First-principles data

rhombohedral TiSiC₂ in R3m, +3.6% strain applied along the [0001] axis | PET-OMAD-S (machine-learned potential) | atomic volume: 11.9 Å³/atom
tetragonal barium indium niobate in P4/mmm, ε_biax = +3% in the (001) plane | PBEsol | atomic volume: 14.8 Å³/atom
orthorhombic La₂ScHf in Pmm2 | LDA | atomic volume: 26.3 Å³/atom
rhombohedral TaGe₂Sb in R3m, ε_biax = +1% in the (0001) plane | r2SCAN+rVV10 | atomic volume: 20.9 Å³/atom
trigonal Hf₆CN₅ in P-3m1, -0.5% strain applied along the [1-100] axis | PET-OMat-S (machine-learned potential) | atomic volume: 11.8 Å³/atom
monoclinic GeTi₃O₈ in C2/m | PBE | atomic volume: 10.5 Å³/atom
Pb2SiSe4 in P21/c | r2SCAN | atomic volume: 29.9 Å³/atom [experiment: volume = 27.97 Å³/atom (diffraction)]
tetragonal Nb₂SiN in P4/mmm | PET-OMAD-S (machine-learned potential) | atomic volume: 13.7 Å³/atom
cubic Au₂NiSn in Fm-3m | TPSS | atomic volume: 16.8 Å³/atom
tetragonal SrHfSb₂Te₂ in P4mm | PET-OMat-S (machine-learned potential) | atomic volume: 29.1 Å³/atom
monoclinic HfSnCl₈ in P2, -1.5% strain applied along the [100] axis | PBE+D3(BJ) | atomic volume: 27.1 Å³/atom
In4P2AsSb in P-4m2, at 2 GPa | PBE+D4 | atomic volume: 27.8 Å³/atom
trigonal HfSSe in P3m1, ε_biax = +0.5% in the (0001) plane | PBE+D3(BJ) | atomic volume: 23.0 Å³/atom
rhombohedral Al₃V₃As₈ in R3 | PET-OMat-S (machine-learned potential) | atomic volume: 25.4 Å³/atom
tetragonal ordered Hf₀.₅Zr₀.₅O₂ in P-4m2, +3% strain applied along the [110] axis | SevenNet-0 (machine-learned potential) | atomic volume: 11.7 Å³/atom
γ-nickel, spin-unpolarized | PBE | atomic volume: 10.8 Å³/atom [experiment: Ni (Fm-3m): volume = 10.94 Å³/atom (diffraction)]
monoclinic NbVWS₈ in Cm, 2 GPa | rev-vdW-DF2 | atomic volume: 24.9 Å³/atom
berlinite (AlPO4) in P3121 | LDA | atomic volume: 12.2 Å³/atom [experiment: volume = 12.88 Å³/atom (298 K, diffraction)]
monoclinic PdCu₅Sn₂ in Pm | r2SCAN | atomic volume: 14.4 Å³/atom
zinc-blende aluminum phosphide in F-43m | AM05 | atomic volume: 20.7 Å³/atom
B11 TiCu, 20 GPa | PBEsol | atomic volume: 12.4 Å³/atom [experiment: TiCu (P4/nmm) at ambient pressure: volume = 14.22 Å³/atom (diffraction)]
tetragonal ordered Hf₀.₅Ti₀.₅O₂ in P-4m2 | PBE | atomic volume: 10.7 Å³/atom
WO3 in Pm-3m | PBEsol | atomic volume: 13.7 Å³/atom [experiment: WO3 (P21/c): volume = 13.22 Å³/atom (diffraction)]
NiHg4 in Im-3m | rev-vdW-DF2 | atomic volume: 23.1 Å³/atom
half-Heusler MnPtSn in F-43m, 6 GPa | PBEsol | atomic volume: 18.2 Å³/atom [experiment: MnPtSn (F-43m) at ambient pressure: volume = 20.48 Å³/atom (diffraction)]
ZrTiGe2S8 in Immm | PBE | atomic volume: 20.9 Å³/atom
orthorhombic-I zirconia in Pbca | SevenNet-l3i5 (machine-learned potential) | atomic volume: 12.2 Å³/atom [experiment: ZrO2 (P21/c): volume = 11.72 Å³/atom (diffraction)]
B20 iron monosilicide, ε_biax = +1% in the (111) plane | PBE | atomic volume: 11.1 Å³/atom
orthorhombic Al₃B₅N₈ in Imm2, 1.5 GPa | rev-vdW-DF2 | atomic volume: 9.8 Å³/atom
ZnO in F-43m | optB88-vdW+U | atomic volume: 11.1 Å³/atom [experiment: ZnO (P63mc): volume = 11.90 Å³/atom (293 K, diffraction)]
orthorhombic manganese sulfide in Cmc2₁ | LDA | atomic volume: 18.1 Å³/atom [experiment: MnS (F-43m): volume = 21.95 Å³/atom (diffraction)]
monoclinic SnGe₂ in C2/m | MACE-MPA-0 (machine-learned potential) | atomic volume: 27.0 Å³/atom